DFT results

Crystal, Symmetry, System, Functional, Remark, Result, expt.
Fe7Ru, Im-3m, -, DFT (PBEsol), -, formation energy 0.07 eV/atom, -
FePt2Ni3, P4/mmm, +2% (001) biaxial strain, DFT (PBEsol), -, magnetic moment 0.89 μB/atom, -
SrAg2Si2, I4/mmm, -, PBE+D3, -, volume 19.9 Å³/atom, volume = 20.11 Å³/atom (diffraction)
ZnSnPbCl6, P312, -, DFT (r2SCAN), -, formation energy -1.19 eV/atom, -
YFeBC, P4mm, -, DFT (PBEsol), -, volume 11.9 Å³/atom, -
CrPAs, C2/m, -, SevenNet-l3i5 (machine-learned potential), -, volume 14.1 Å³/atom, -
cubic CsPbBr3, Pm-3m, +5.4% [110]/[001] shear strain, HSE06@PBE, -, calculated band gap 1.86 eV, -
GaN, -, +2% (0001) biaxial strain, DFT-LDA, without LO-TO splitting, highest zone-center phonon 701 cm-1, "unstrained GaN (P63mc): highest zone-centre phonon = 692 cm⁻¹ (300 K, inelastic x-ray scattering)"
AlInGa6As8, I-42m, uniaxial strain ε = +0.5% along [100], DFT-LDA, -, lattice constant c 22.65 Å; density 5.279 g/cm³; mean distance to the nearest neighbour 2.446 Å; shortest distance from Al to its first shell of neighbours 2.436 Å; longest distance from Al to its first shell of neighbours 2.436 Å; mean transverse strain -0.158 %, -
WS3, P4/nmm, -, DFT (r2SCAN), -, volume 30.2 Å³/atom, -
CdFeCr4S8, F-43m, -, DFT (PBEsol), not the ground state, density of states within about 0.4 eV of the Fermi level 0.439 states/eV per atom; spin polarisation near the Fermi level -25.80 %; largest spin moment on one atom 3.186 μB, -
AgCuS, Pnma, -, DFT (PBE), -, calculated band gap 0.41 eV, "AgCuS (room-temperature orthorhombic (beta), Cmc21): band gap = 0.9 eV (optical diffuse reflectance)"
In3GaPAs3, Pm, +1.2% (100) biaxial strain, DFT (PBEsol), -, volume 26.3 Å³/atom, -
KLaNBr, R3m, +0.8% biaxial strain in the (11-20) plane, DFT (PBEsol), -, static dielectric constant 13.4, -
Ag2Br3, R-3c, -, DFT (r2SCAN), -, density of states within about 0.2 eV of the Fermi level 1.058 states/eV per atom, -
Pb4C3Ge, P-4m2, pressure: 2 GPa, DFT-LDA, -, volume 19.3 Å³/atom, -